AlZnAsSe (space group R3m); HSE; theoretical E_gap: 2.42 eV
Bi3RhMn (space group Cmmm); r2SCAN+rVV10; theoretical E_gap: 0.00 eV
Zn3Cu2Ca3 (space group Cmcm); r²SCAN; theoretical E_gap: 0.00 eV
chalcopyrite ZnSiAs2 (space group I-42d); HSE; theoretical E_gap: 1.79 eV [measured: band gap 1.74 eV]
Na3Mn(CO3)(PO4) (space group P21/m); r2SCAN+U+rVV10; theoretical E_gap: 3.76 eV
AlGa2N3 (space group Imm2); r2SCAN+rVV10; theoretical E_gap: 2.96 eV [measured: AlGa2N3 (alloy, P63mc): band gap 4.09 eV (film, photoluminescence peak)]
CrVO3 (space group R3c); r2SCAN+U+rVV10; theoretical E_gap: 1.52 eV
HfBi17Y6O36 (space group P1); HSE; theoretical E_gap: 0.73 eV
La2Sn2O7 (space group P-1); HSE; theoretical E_gap: 3.92 eV [measured: La2Sn2O7 (pyrochlore, Fd-3m): band gap 4.3 eV]
Ga3Ba3SbSi2O14 (space group P321); HSE; theoretical E_gap: 5.41 eV
Fe2Zn (space group Cmcm); r²SCAN; theoretical E_gap: 0.00 eV
Rh2LaGe (space group Cmcm); r²SCAN; theoretical E_gap: 0.00 eV
Ti3HfAs2 (space group I4mm); r²SCAN; theoretical E_gap: 0.00 eV
LiRbCl2 (space group Cmcm); r²SCAN; theoretical E_gap: 5.91 eV
SnCu4P10 (space group R3m); HSE; theoretical E_gap: 1.05 eV
Ag8BiGa7O16 (space group P1); r2SCANh; theoretical E_gap: 1.88 eV